At the MACE-MPA-0+D3(BJ) (machine-learned potential) level, HfGeO4 (Cmmm) (+5.4% shear strain between [001] and [100]) shows a strain energy per atom of 16.16 meV/atom and a shear stress component of 8.707 GPa.
At the MS2 level, monoclinic PdNi3Ge2Si2 (Pm, #6) shows an average DOS within approximately ±0.2 eV of the Fermi level of 0.265 states/eV per atom.
According to GGA-PBEsol, monoclinic HfTi3O8 (C2/m, #12) (under biaxial strain of +3% in the (100) plane) has an atomic volume of 11 Å³ per atom.
In the lab, unstrained WN (P-6m2) shows a volume of 10.23 Å³/atom (diffraction). At the GGA-PBEsol level, δ-WN (P-6m2) (-2.25% biaxial strain in the (0001) plane) shows an atomic volume of 10 Å³ per atom.
At the GGA-PBE level, TaSbO5 (I4mm) shows a theoretical direct band gap of 2.076 eV.
At the PET-MAD-S 1.6 (machine-learned potential) level, tetragonal CLLC (P4/mmm, #123) shows a formation enthalpy of -2.4 eV/atom.
According to PET-OMAD-S (machine-learned potential), trigonal W2Ti2Se7Te (P3m1, #156) (remark: doubtful: it includes the strain energy of another functional's geometry) has a formation enthalpy of -0.7 eV/atom.
At the HSE03 level, orthorhombic Pb2TiHfO6 (Amm2, #38) (at 6 GPa) shows a theoretical direct band gap of 3.147 eV.
At the GGA-PBE level, monoclinic Al7P3As4 (C2, #5) ((001) in-plane biaxial strain of +2%, no out-of-plane cell relaxation) shows an electron effective mass m* of 0.34 m0.
According to PBE0, trigonal Al3AsSb2 (P3m1, #156) (under biaxial strain of -3% in the (11-20) plane) (remark: doubtful: it includes the strain energy of another functional's geometry) has a strain energy per atom of 9.837 meV/atom.
At the AM05 level, rhombohedral Ga6AlP3As4 (R3m, #160) (under uniaxial strain of +3% in the [11-20] direction) shows a mh* (harmonic average over directions) of 0.162 m0.
According to PBEsol0, trigonal CdZnTe2 (P3m1, #156) has a theoretical direct band gap of 2.039 eV.